DFT results

| Formula | Space group | Case | Theory | Result | observed |
|---|---|---|---|---|---|
| Ag2AlInO4 | P2/m | - | DFT-r2SCAN | density 6.83 g cm⁻³; decomposition energy (negative if stable) 56 meV per atom; cohesive energy 4.54 eV/atom | - |
| GaInO2 | Ima2 | - | DFT-r2SCAN | bulk elastic modulus 65 GPa | - |
| ReSeS | P-1 | As on Se's site | the study of a defect (r2SCAN+rVV10, against HSE06's band edges) | formation energy of the defect with the Fermi level at mid-gap, under growth conditions that favour it 0.40 eV | - |
| La5S2Te5 | C2/m | - | r2SCAN+rVV10 | atomic volume 33.3 Å³ per atom | - |
| KBa2I5 | P21/c | - | r2SCAN+rVV10 | E_f -1.99 eV/atom | - |
| ReRuTa2 | Fm-3m | - | DFT-r2SCAN | atomic volume 15.9 Å³ per atom | - |
| InMg2N | P6_3/mmc | - | DFT-r2SCAN | density 4.35 g cm⁻³; decomposition energy (negative if stable) 55 meV per atom; cohesive energy 3.22 eV/atom; Fermi-level density of states 0.26 per eV per atom | - |
| AgBaO2 | Cmcm | - | DFT-r2SCAN | E_f -1.58 eV/atom | - |
| LiNiO4Sb | Imma | (110) facet | DFT-r2SCAN | surface energy γ 1.10 J/m^2 | - |
| SmCrTeO6 | P-31c | - | r2SCAN+U | shear modulus G 74 GPa; Young's modulus (Y) 192 GPa | - |
| Ge23O44(CO4) | C2 | compare: mixture | DFT-PBEsol | volume calculated with the PBEsol functional 13.26 Å³ per atom; E_f (PBEsol) -1.625 eV/atom | - |
| CoNiSi4 | P4/mmm | - | DFT-r2SCAN | atomic volume 12.6 Å³ per atom | - |
| Sb2SiTi5 | I4/mcm | neutral point defect V_Ti | DFT-PBEsol | change in net magnetic moment per vacancy 0.00 μ_B | - |
| CsGaH3 | C2/m | (100) facet | DFT-r2SCAN | E_vac − E_VBM 4.08 eV | - |
| Co2Fe8Ga | C2/m | (11-1) facet | DFT-r2SCAN | work function Φ 3.86 eV | - |
| α-GaLiO2 | - | - | DFT-r2SCAN | shear modulus G 88 GPa; Young's modulus (Y) 218 GPa | - |
| CdPSb | Pna2_1 | (110) facet | r2SCAN+rVV10 | E_vac − E_VBM 4.61 eV | - |
| AgCu4Zr | F-43m | - | r2SCAN+rVV10 | atomic volume 13.7 Å³ per atom | - |
| CaCu5-type GdFe5 | P6/mmm | - | DFT-r2SCAN | atomic volume 15.1 Å³ per atom | volume 14.36 Å³/atom (diffraction) |
| O6Sc3Ti | R-3 | - | DFT-r2SCAN | density 3.97 g cm⁻³; decomposition energy (negative if stable) 24 meV per atom; cohesive energy 7.04 eV/atom | - |
| DyPt3Si2 | Imma | - | DFT-r2SCAN | atomic volume 16.7 Å³ per atom | - |
| B1 AlN | - | point defect Hg_Al | the study of a defect (r2SCAN, against HSE06's band edges, with one trapped carrier's self-interaction removed) | formation energy of the defect with the Fermi level at mid-gap, under growth conditions that favour it 7.09 eV | - |
| Cu2Si2Y | I4/mmm | - | DFT-r2SCAN | average formation energy E_f for a vacancy set 1.73 eV | - |
| Heusler AlCo2Ti | - | neutral point defect V_Co, Co-rich | DFT-r2SCAN | defect formation energy 1.51 eV | - |